First-principles data

Within HSE06+D3(BJ), C₂H₇N₃Se₂ in P1̄ is found to have a heat of formation of 0.02 eV per atom.

Hf4SnS10 in C2/m was studied in r²SCAN+D3(BJ), where its cell parameter a equals 13.32 Å, its lattice parameter b equals 3.625 Å, its cell length c equals 13.96 Å, its crystallographic density Dx equals 5.689 g/cm³, its average distance from each atom to its closest neighbor equals 2.526 Å and its β (conventional cell) equals 92.81 °.

Within PBEsol+DMFT, Cu6SnO8 in Fm-3m (at 3 GPa) is found to have a theoretical bandgap of 2.08 eV.

HP1-silicon(IV) sulfide (uniaxial [001] strain of -3.6%, laterally clamped) was studied in rev-vdW-DF2, where its theoretical smallest valence-to-conduction band gap at the same k-point equals 2.914 eV.

Li₂ZnBr₂I₂ in P1 (+1% uniaxial deformation along [010]) was studied in GLLB-SC, where its electron band mass equals 0.50 m₀.

Within rev-vdW-DF2, HfPtS₄ in P1 (remark: doubtful) is found to have an electron band mass of 0.78 m₀.

LiAgHgSnS₃Te in Cm was studied in DFT (PBEsol), where its heat of formation equals -0.39 eV per atom.

Nb₃W₄Mo in P4/mmm (-3% uniaxial deformation along [110]) was studied in DFT (r2SCAN), where its cell parameter a equals 3.188 Å, its cell length c equals 12.96 Å, its crystallographic density Dx equals 14.01 g/cm³, its average distance from each atom to its closest neighbor equals 2.723 Å, its shortest center-to-vertex distance in the Mo coordination polyhedron equals 2.700 Å and its maximum distance from Mo to its first-shell neighbors equals 2.785 Å.

Within DFT (PBEsol), NbCu2Al in P4/mmm is found to have an atomic volume of 13.6 Å³/atom.

FeCo₃B₂ in Fmm2 was studied in PET-OMat-S (machine-learned potential), where its heat of formation equals -0.27 eV per atom.

MnFe₉CoPt in I4/mmm (I4/mmm-type order, 0% pairs of dissimilar atoms) was studied in DFT (PBEsol), where its atomic volume equals 11.4 Å³/atom.

Within r²SCAN+rVV10, MnB4 in Immm (spins 120° spiral) is found to have a theoretical bandgap of 0.00 eV.

Within HSE06+D3, Zr5SSe9 in P3m1 (-3% biaxial strain in the (0001) plane) is found to have an atomic volume of 24.4 Å³/atom.

BeHgGe₂P₄ in I4̄ was studied in hybrid DFT (HSE06), where its theoretical bandgap equals 1.63 eV.

LaCu2BiO2Se2 in Cmm2 (on the lattice of LaCu2BiO2Te2) was studied in M05, where its theoretical smallest valence-to-conduction band gap at the same k-point equals 2.068 eV and its median energy of optical excitations equals 6.206 eV.

Within DFT (PBEsol), TeSe₃O in P1 (+1.5% uniaxial deformation along [010]) (remark: doubtful) is found to have a hole effective mass (harmonic mean over directions) of 0.742 m₀.

Within DFT (r2SCAN), LuVAsO in Pmma is found to have a cell parameter a of 5.721 Å, a lattice parameter b of 4.063 Å, a cell length c of 6.158 Å, a crystallographic density Dx of 7.351 g/cm³ and an average distance from each atom to its closest neighbor of 2.254 Å.

Within mBEEF, In₄AlP₄Sb in R3m (-0.5% uniaxial deformation along [0001]) is found to have an energy relative to the unstrained structure of 0.854 meV atom⁻¹ and a uniaxial stress (+ tensile, − compressive) of -0.516 GPa.

Within DFT (LDA), SiSe in F-43m is found to have a heat of formation of 0.43 eV per atom.

Within AM05, Pb3SnCd2Te6 in P3m1 is found to have an electronic DOS in a window of about ±0.4 eV centered on the Fermi energy of 0.120 states/eV per atom.

mu-Mo₆Co₇ was studied in DFT (r2SCAN), where its net magnetization equals 0.88 μB per atom.

LiAgPb₂Te₂F₂ in P4̄m2 was studied in DFT (PBEsol) (remark: without LO-TO splitting), where its highest Γ-point phonon frequency equals 313 cm-1.

BaIr₂BAs in I4mm was studied in DFT (r2SCAN), where its atomic volume equals 19.5 Å³/atom.

LaRuRhPt₃ in Imma was studied in AM05, where its electronic DOS in a window of about ±0.4 eV centered on the Fermi energy equals 0.973 states/eV per atom.

Within optB88-vdW, SrLaCuS3 in Cmcm (+1.6% uniaxial strain along [010]) is found to have a theoretical bandgap of 1.43 eV. In the lab, unstrained SrLaCuS3 (alloy, Pnma) shows a band gap of 1.86 eV (diffuse reflectance).

ordered Ca₀.₂Sr₀.₈O in C2/m was studied in rigid-ion Morse (force field) (remark: without LO-TO splitting), where its highest Γ-point phonon frequency equals 472 cm-1.

Within DFT (r2SCAN), TiNi2Pt in P4/mmm (+1.5% biaxial strain in the (001) plane) is found to have an atomic volume of 12.9 Å³/atom.

LiBi₂NbO₆ in R3 was studied in DFT (PBEsol), where its bulk modulus K equals 66 GPa.

IrNi₅ in C2/m (-1.6% uniaxial deformation along [001]) was studied in PET-OMat-S (machine-learned potential), where its energy relative to the unstrained structure equals 2.663 meV atom⁻¹ and its uniaxial stress (+ tensile, − compressive) equals -4.736 GPa.

Within r²SCAN+D3(BJ), C14H12N2O4 in P-1 is found to have a heat of formation of -0.30 eV per atom.

TaRhNiZn in I4̄m2 was studied in OFR2 (remark: doubtful: the average over energy may be far from the value at the Fermi level itself, and can even change the other way), where its electronic DOS in a window of about ±0.2 eV centered on the Fermi energy equals 0.576 states/eV per atom and its Fermi-surface average of vF equals 1.609 10⁵ m/s.

Within PET-OMat-S (machine-learned potential), MoAu₅ in Cmmm (remark: not the ground state) is found to have an atomic volume of 17.7 Å³/atom.